Q: What does r2SCAN give for Nb₂V₂C₃ [C2/m, monoclinic]?
A: The atomic volume is 11 Å3/atom.

Q: What does r2SCAN give for B₄CN₂ [Imma, orthorhombic]?
A: The atomic volume is 6 Å3/atom.

Task: estimate the r2SCAN+rVV10 result for NOF3 [R3m].
Answer: atomic volume 13 Å3/atom

Q: What does r2SCAN give for Sc₃ZrN₄ [Pm3̄m, cubic]?
A: The atomic volume is 12 Å3/atom.

Q: What does r2SCAN give for YNbN₂ [R3m, rhombohedral]?
A: The atomic volume is 12 Å3/atom.

Q: What does r2SCAN+U give for kieserite-type CoSeO₄·H₂O?
A: The atomic volume is 11 Å3/atom.

Q: What does r2SCAN give for Cs₂Rb₃KTa₂O₈ [R3, rhombohedral]?
A: The atomic volume is 24 Å3/atom.

Task: estimate the PBEsol result for PrCr2Si2C [P4/mmm].
Answer: atomic volume 14 Å3/atom

Task: estimate the r2SCAN+U result for W₃TeO₁₂ [P1, triclinic].
Answer: atomic volume 13 Å3/atom

Task: estimate the r2SCAN result for In₅Mo₂S₄ [R3̄m, rhombohedral].
Answer: atomic volume 23 Å3/atom

Task: estimate the r2SCAN result for CoFe₂S₄ [Imma, orthorhombic].
Answer: atomic volume 16 Å3/atom

Q: What does r2SCAN+rVV10 give for NaLiHgGeSe₄ [I4̄, tetragonal]?
A: The atomic volume is 26 Å3/atom.

Q: What does r2SCAN+rVV10 give for ordered CuTe₀.₂₅S₀.₇₅ [I4̄2m, tetragonal]?
A: The atomic volume is 19 Å3/atom.

Q: What does r2SCAN+rVV10 give for MoSeS [P3̄m1, trigonal]?
A: The atomic volume is 20 Å3/atom.

Q: What does r2SCAN+D4 give for Ga₄O₃(AsO₄)₂ [P1, triclinic]?
A: The atomic volume is 14 Å3/atom.

Task: estimate the r2SCAN result for TcCo [Pmma, orthorhombic].
Answer: atomic volume 12 Å3/atom

Task: estimate the r2SCAN result for Cu2BeSiS4 [Pmn21].
Answer: atomic volume 17 Å3/atom

In experiments on WSe2 (P63/mmc), the volume is 20.26 Å³/atom (diffraction).
Task: estimate the HSE06+D3 result for WSe₂ [P6₃/mmc, hexagonal].
Answer: atomic volume 19 Å3/atom

Task: estimate the r2SCAN result for ZnBe₇O₈ [C2, monoclinic].
Answer: atomic volume 7 Å3/atom

Q: What does r2SCAN+U give for RhTiTaO₆ [P4₂nm, tetragonal]?
A: The atomic volume is 11 Å3/atom.

Task: estimate the r2SCAN+rVV10 result for CdSn₂O₅ [C2/c, monoclinic].
Answer: atomic volume 13 Å3/atom

Task: estimate the r2SCAN result for K₂NaAlGeS₅ [P1, triclinic].
Answer: atomic volume 30 Å3/atom

Experiment gives Ba(IO3)2·H2O (C2/c) a volume of 14.91 Å³/atom (diffraction).
Q: What does r2SCAN+rVV10 give for Ba(IO₃)₂·H₂O [C2/c, monoclinic]?
A: The atomic volume is 14 Å3/atom.

Task: estimate the r2SCAN result for Hg3V2O6 [P-1].
Answer: atomic volume 16 Å3/atom